Crystal	Symmetry	System	Method	Remark	Result	experiment
SrPbTi2O6	No. 25	+1.5% shear strain between [001] and [100]	PBEsol	doubtful: two programs disagree under PBEsol	hole effective mass (harmonic mean over directions) 0.965 m_0	-
BAs	-	sheet	GFN1-xTB (tight binding)	-	mean in-plane stiffness (2D Young's modulus) 121.0 N/m	-
zinc-blende InSb	No. 216	+1% biaxial strain in the (111) plane	PBE	-	lowest zone-center optical phonon frequency (negative if imaginary) 161.0 cm⁻¹	-
In3PAs2	P3m1	on the lattice of In3PSb2	HSEsol	-	calculated VBM–CBM gap 0.0 eV	unstrained In3PAs2 (alloy, F-43m): band gap 0.7 eV (0 K, transmission edge and photoluminescence)
TiSi	No. 65	-1% biaxial strain in the (001) plane	PBE	-	lowest zone-center optical phonon frequency (negative if imaginary) 134.0 cm⁻¹	-
In3PSb2	No. 44	+0.75% uniaxial strain along [100]	PBEsol	-	a 4.491 Å; lattice parameter b 13.38 Å; c-axis length 6.264 Å; volumetric mass density 5.460 g/cm^3; ⟨d_NN⟩ 2.646 Å; minimum first-shell coordination distance d_min of Sb 2.802 Å	-
HfTi3O8	No. 21	+0.75% uniaxial strain along [100]	PBEsol	doubtful	hole effective mass (harmonic mean over directions) 2.375 m_0	-
Nb3TiO8	No. 10	+1.5% uniaxial strain along [001], other dimensions held	PBEsol	-	DOS near E_F (about ±0.4 eV) 0.467 states/eV per atom; E(ε) − E(0) 2.306 meV atom⁻¹; uniaxial stress σ (positive in tension) 4.706 GPa	-
BiSbSTe2	Cm	+1.6% biaxial strain in the (100) plane	LDA	-	calculated VBM–CBM gap 0.2 eV	-
TlCdVF6	No. 102	-	PBE+U	-	largest local magnetic moment (spin contribution) 1.900 μ_B	-
MgZnSe2	No. 8	-	LAK	-	effective mass of electrons 0.20 m_0	-
Sc2GaAlO6	No. 187	-	SevenNet-l3i5 (machine-learned potential)	-	K_0 186 GPa	-
Cs2InBiCl6	No. 123	+4.5% shear strain between [110] and [001]	PBEsol	-	calculated VBM–CBM gap 0.0 eV	-
Ga3B3As2Sb4	No. 8	-	PBE+D3(BJ)	-	mean atomic volume 21 Å³/atom	-
Si2CGe	No. 122	+1.5% biaxial strain in the (100) plane	PBE0@PBE	-	calculated VBM–CBM gap 1.7 eV	-
orthorhombic NiGe	No. 62	+0.75% biaxial strain in the (001) plane	PBE	-	d_max from Ge to its first coordination shell 2.520 Å; relative change in the (001) interplanar spacing -0.743 %	-
Y2CrMnO6	No. 187	-2.4% biaxial strain in the (10-10) plane	MACE-MPA-0 (machine-learned potential)	-	mean atomic volume 13 Å³/atom	-
H4AsF	No. 186	-	PBE	doubtful	a 6.099 Å	-
ThIr2Si2	P4/nmm	-	PBEsol	-	lowest zone-center optical phonon frequency (negative if imaginary) 79.22 cm⁻¹	-
zeta-FeZn13	-	-0.8% biaxial strain in the (001) plane	PBEsol	-	a 10.49 Å; lattice parameter b 7.371 Å; c-axis length 5.013 Å; volumetric mass density 7.901 g/cm^3; ⟨d_NN⟩ 2.519 Å; minimum first-shell coordination distance d_min of Zn 2.506 Å	FeZn13 (C2/m): a = 10.862, b = 7.608, c = 5.061 Å (X-ray diffraction, on the paper's own axes); unstrained FeZn13 (monoclinic, C2/m): density 7.18 g/cm³
LiLaMo2O8	No. 82	at 2 GPa	MACE-MPA-0 (machine-learned potential)	-	mean atomic volume 14 Å³/atom	-
CdCuO2	No. 123	-	PBE+D3(BJ)	-	DOS near E_F (about ±0.2 eV) 0.194 states/eV per atom; mean carrier speed at the Fermi energy 6.108 10⁵ m/s	-
Ba2TiRuO6	No. 123	-1.5% biaxial strain in the (001) plane	LDA	-	DOS near E_F (about ±0.2 eV) 0.364 states/eV per atom	-
2H-SiC	No. 186	+1% biaxial strain in the (11-20) plane	PBEsol	-	mean atomic volume 11 Å³/atom	unstrained SiC (P63mc): volume 10.34 Å³/atom (diffraction)